Computed values

crystal, symmetry, system, method, atomic volume [Å³/atom], experimental value
tetragonal Ru2ZnB2, P4/mbm, -, AM05, 10.1, -
monoclinic Lu2Ac2Te5S, Cm, under biaxial strain of -2.4% in the (010) plane, PET-MAD-S 1.6 (machine-learned potential), 31.8, -
cubic Si3N4, -, under biaxial strain of +3% in the (111) plane, PBEsol, 8.7, "unstrained Si3N4 (P63/m): volume = 10.39 Å³/atom (150 K, diffraction)"
rhombohedral HgMg4S2Se3, R3m, -, PBEsol, 25.2, -
hexagonal ZnBaGe, P63/mmc, under biaxial strain of +1.6% in the (0001) plane, HSE06, 28.6, unstrained ZnBaGe (P63/mmc): volume = 27.68 Å³/atom (diffraction)
trigonal Au2Pd3Mg, P-3m1, -, r2SCAN, 16.0, -
rhombohedral Bi2ScNaO6, R3, -, r2SCAN+D3(BJ), 13.9, -
cubic Li6NO5I, F-43m, -, SevenNet-l3i5 (machine-learned potential), 11.4, -
rhombohedral WTe2, R3m, -, rev-vdW-DF2, 25.8, -
tetragonal RhTi2, I4/mmm, under biaxial strain of -2.4% in the (001) plane, PET-OMAD-S (machine-learned potential), 14.6, -
tetragonal SnCuNi2, I4/mmm, under biaxial strain of -2% in the (001) plane, SCAN+rVV10, 12.5, unstrained SnCuNi2 (Fm-3m): volume = 13.05 Å³/atom (diffraction)
hexagonal InAu3Sb, P-6m2, -, r2SCAN+rVV10, 21.9, -
Ti2AlN, P63/mmc, +0.5% biaxial strain in the (0001) plane, r2SCAN, 13.2, -
Pt3Cu, Cmmm, -, LDA, 13.9, -
tetragonal ZnLiRbO2, I-4m2, -, PET-OMAD-S+D3(BJ) (machine-learned potential), 13.2, -
In4Ga3P3As4, R3m, -1.5% uniaxial strain along [0001], r2SCAN, 24.7, -
tetragonal AuPdSr2N, P4/mmm, -, PBEsol, 21.6, -
wurtzite BP, P63mc, -, PBEsol, 11.5, BP (F-43m): volume = 11.77 Å³/atom (diffraction)
hexagonal Ga4Sc3Si2, P-62m, -, PET-MAD-S 1.6 (machine-learned potential), 17.5, -
hexagonal RhIr2Mg3Si3, P-62m, -, r2SCAN, 14.7, -
tetragonal BiZrTi, I4/mmm, -, PBEsol, 21.6, -
monoclinic Ga2AuAgSe4, P2/m, -, PBEsol, 29.4, -
PbSe, I4/mmm, at 2 GPa, r2SCAN+rVV10, 29.1, "PbSe (Fm-3m) at ambient pressure: volume = 28.45 Å³/atom (120 K, diffraction)"
In2LuAlSe2S4, P1, -, r2SCAN+SOC, 22.4, -
tetragonal Au2RhSc, P4/mmm, -, LDA, 15.8, -
rhombohedral Ni4CaS8, R-3m, -, HSE03, 19.7, -
orthorhombic ZrGeO4, Cmmm, -, MACE-MPA-0 (machine-learned potential), 11.5, ZrGeO4 (I41/a): volume = 10.41 Å³/atom (diffraction)
tetragonal Cd2AsI, I-42d, at p = 2 GPa, HSE06, 32.5, -
hexagonal ZrS2, P63mc, under uniaxial strain of +1% in the [11-20] direction, r2SCAN+D3(BJ), 23.1, -
tetragonal Mg5OTe4, I-4m2, -, r2SCAN+D3(BJ), 26.6, -
In2Ga5P7, R3m, -, PBEsol, 21.6, -
Pt2Si, Immm, -, PBEsol, 14.2, Pt2Si (I4/mmm): volume = 15.49 Å³/atom (diffraction)